Calculated properties

Mg3ScGaO6 (space group R3m)
functional: MACE-MPA-0 (machine-learned potential)
volume: 11.9 A^3/atom

HfTi2Fe6Sn3 (space group Immm)
functional: HSE06
volume: 13.7 A^3/atom

TaNb3C4 (space group Pm-3m)
functional: SevenNet-0 (machine-learned potential)
volume: 11.4 A^3/atom

ilmenite-type NaNbO3 (space group R-3), +1% biaxial strain in the (0001) plane
functional: SevenNet-l3i5 (machine-learned potential)
volume: 13.7 A^3/atom
experiment: unstrained NaNbO3 (R-3): volume 12.83 Å³/atom (diffraction)

Pt7Pd (space group Fm-3m)
functional: r2SCAN
volume: 15.2 A^3/atom

MgYAlSn2 (space group P3m1)
functional: r2SCAN
volume: 26.2 A^3/atom

GeSSe (space group Cc)
functional: PBE0
volume: 26.6 A^3/atom

BaSr3O4 (space group Pm-3m)
functional: PBEsol
volume: 18.0 A^3/atom

Mg2ZnI6 (space group C2/m)
functional: r2SCAN+D4
volume: 34.2 A^3/atom

Ba3La (space group Cmmm)
functional: MS1
volume: 55.6 A^3/atom

BeZnGe2N4 (space group I-4), under an applied pressure of 4.5 GPa
functional: r2SCAN+D3(BJ)+SOC
volume: 9.9 A^3/atom

MnRh2Ga (space group Fm-3m), uniaxial strain ε = -0.75% along [001]
functional: MACE-MPA-0 (machine-learned potential)
volume: 14.0 A^3/atom